Computed values

According to LDA, scandium lead tantalum oxide (ScPb2TaO6) in Amm2 has a theoretical largest gap near EF of 2.736 eV and a theoretical ε(lowest unoccupied) − ε(highest occupied) of 2.736 eV.
At the r²SCAN level, a neutral Bi-on-Fe antisite in rhombohedral BiFeO3 in R3c (30-atom cell) shows a M_tot per cell of 5 μ_B and a maximum site-projected spin moment of 3.981 μ_B.
According to PBE, a neutral Tl vacancy (V(Tl)) (7-fold site) in Tl3Cl2I in P-6m2 (24-atom cell, chemical potentials of the pure elements) has a formation energy of 1.90 eV.
At the LDA level, a (100)-oriented surface of molybdenum cobalt boride (MoCo2B4) in Immm (7.6 Å slab) shows a surface energy per unit area of 3.62 J m⁻².
According to rev-vdW-DF2, an ultrathin sheet of WMoSe3Te in Pmn2_1 (1L nanosheet) (remark: doubtful) has an EA of 4.16 eV.
At the PBEsol level, a (110)-oriented surface of CuAl3 intermetallic in P4/mmm (9.8 Å slab) shows an average distance from each atom to its closest neighbor of 2.601 Å, a film thickness (nucleus to nucleus) of 8.083 Å and a separation of the closest pair of atoms of 2.482 Å.
According to PBE0@PBE, an ultrathin sheet of In2SeS in R3m (2-layer-thick film) (remark: doubtful) has an IP of 6.80 eV.
According to LDA, Sn2Pb2Si4C5Ge3 in Pm has a near-Fermi-level density of states (DOS, window half-width ≈ 0.4 eV) of 0.183 states/eV per atom.
According to PBE0@PBE, an ultrathin sheet of molybdite (molybdic oxide) (2-layer-thick film) has a theoretical E_gap of 3.95 eV. In the lab, bulk MoO3 (orthorhombic alpha-MoO3, Pnma) shows a band gap of 3.2 eV.
At the PBEsol level, GeHf2O6 in C2 shows a ΔEf of -2.83 eV atom⁻¹.
At the PBE level, orthorhombic NiGe in Pnma shows a near-Fermi-level density of states (DOS, window half-width ≈ 0.4 eV) of 0.346 states/eV per atom.
At the PBE level, a neutral N vacancy (V(N)) in indium gallium aluminum nitride (In2GaAlN4) in I-4 (cell size N_atoms = 32) shows a theoretical largest gap near EF of 1.269 eV and a theoretical ε(lowest unoccupied) − ε(highest occupied) of 0.000 eV.
At the PBE+rVV10L level, a (11-20)-oriented surface of dititanium carbide (Ti2C) in R-3m (6.1 Å slab) (remark: doubtful: it includes the strain energy of another functional's geometry) shows a surface energy per unit area of 3.20 J m⁻².
At the PBEsol level, a (11-20)-oriented surface of magnesium zinc oxide (Mg2ZnO3) in P-3m1 (9.0 Å slab) shows an EA of 3.35 eV.
At the revPBE level, the (11-20) surface of Al2PAs in R3m (7.9 Å film) shows a theoretical smallest direct gap of 1.574 eV.
At the LDA level, MnFePt6 intermetallic in Fm-3m (remark: not the ground state; doubtful: it includes the strain energy of another functional's geometry) shows a ΔEf of -0.17 eV atom⁻¹.
According to PBEsol, In3PAs2(100) in Imm2 (6.4 Å slab) has an IP of 5.01 eV.
At the PBE level, cubic disodium sulfide(110) (7.0 Å slab) shows an average distance from each atom to its closest neighbor of 2.776 Å, a film thickness (nucleus to nucleus) of 4.537 Å and a separation of the closest pair of atoms of 2.760 Å.
At the r²SCAN level, SrAgSF(100) in P4/nmm (6.1 Å slab) shows an IP of 3.69 eV.
According to SevenNet-0 (machine-learned potential), TiSnSe4O12 in P-1 has a ΔEf of -1.33 eV atom⁻¹.
According to HSE06@PBE, a sheet of Bi4Sb2TeS8 has an EA of 4.90 eV.
According to HSE06@PBE, GeSi2N4(010) in P2_1/m (7.4 Å slab) has a theoretical smallest direct gap of 2.260 eV.
At the r²SCAN level, an ultrathin sheet of 3R-MoSSe (1L nanosheet) shows a theoretical smallest direct gap of 1.765 eV.
At the PBE level, D023-ZrGa3(100) (6.0 Å slab) shows an average distance from each atom to its closest neighbor of 2.744 Å, a film thickness (nucleus to nucleus) of 5.122 Å and a separation of the closest pair of atoms of 2.573 Å.